- AgPd2Sn4 [C2/m, no. 12]: BLYP computed E_g 0.00 eV
- ordered SrNi2Mg0.5Zn2.5 [Cmmm, no. 65]: PBEsol computed E_g 0.00 eV
- Rh2ZnB [Cmcm], (110) surface, 11.2 Å film: PBEsol computed E_g 0.00 eV
- (110)-oriented AuO surface [P21/c, no. 14], 7.8 Å film: PBEsol computed E_g 0.00 eV
- (10-10)-oriented CoGeTi surface [P63mc, no. 186], 10.3 Å film: HSE06 computed E_g 0.00 eV
- HfSbTe4 [C2/m], sheet, 2 layers: HSE03 computed E_g 0.00 eV
- (001)-oriented Au3Sn2Sr surface [C2/m, no. 12], 13.2 Å film: HSE06 computed E_g 0.00 eV
- Be2Si2NAs3 [C2]: evGW@r²SCAN computed E_g 1.54 eV
- ordered MgBr0.5I1.5 [Pm, no. 6], freestanding sheet, 2 layers: LDA computed E_g 3.44 eV
- (10-10)-oriented AgAl3Ge2La3 surface [P-62m, no. 189], 6.3 Å film: HSE03 computed E_g 0.00 eV
- N2PW3 [R32, no. 155]: HSE06 computed E_g 0.00 eV
- (100)-oriented Mo10Ta surface [C2/m, no. 12], 5.6 Å film: r²SCAN+SOC computed E_g 0.00 eV
- GeNiP3 [Cc, no. 9]: r²SCAN+rVV10 computed E_g 0.00 eV
- Cr12Pd3Rh [Fm-3]: MS1 computed E_g 0.00 eV
- YBiV2O8 [I-4m2]: DSH computed E_g 5.18 eV; vs lab value: Bi0.5Y0.5VO4 (alloy, I41/amd): band gap 2.7 eV (diffuse reflectance onset)
- ordered ZnSnP0.5As1.5 [P1, no. 1]: HSE06 computed E_g 0.99 eV
- (10-10)-oriented GaIrV surface [P-62m, no. 189], 18.6 Å film: HISS computed E_g 0.00 eV
- AlGa2O6Sc [C2/c, no. 15]: vdW-DF3-opt2 computed E_g 3.12 eV
- (11-20)-oriented H2SSeY2 surface [P-3m1, no. 164], 7.5 Å film: WC computed E_g 1.89 eV
- Ba2Pt3, (110) thin film, about 7 Å thick: LDA computed E_g 0.00 eV
- Sr3YZn4 [P4/mmm], (110) surface, 13.2 Å film: HSE06 computed E_g 0.00 eV
- (100)-oriented Al3Pt2Sr2 surface [C2/m, no. 12], 14.6 Å film: HSE06 computed E_g 0.00 eV
- (010)-oriented NTiZr surface [Pmmn, no. 59], 10.3 Å film: rMS-RPBEl computed E_g 0.00 eV
- ordered Ta0.5Nb0.5Ru [P4/mmm, no. 123]: MS2 computed E_g 0.00 eV
- ordered Mg0.5Zn1.5Rh [P21/m, no. 11]: HSE06 computed E_g 0.00 eV
- InMgPt, (110) thin film, about 11 Å thick: HSE06 computed E_g 0.00 eV
- Br4Cl2RuTl2 [C2/m, no. 12]: HSE06 computed E_g 1.08 eV
- ordered Hf0.25Zr0.75S2 [R-3m, no. 166]: LDA computed E_g 0.72 eV
- (110)-oriented HfIr5Ta4 surface [P4/mmm, no. 123], 4.1 Å film: HSEsol computed E_g 0.00 eV
- (100)-oriented EuGe2Rh2 surface [I4/mmm, no. 139], 6.2 Å film: HSE06 computed E_g 0.00 eV
- S2Te4Zr3 [R3, no. 146]: SOGGA11 computed E_g 0.00 eV
- Mg2O3Zn [Cmc21, no. 36]: HSE06 computed E_g 4.27 eV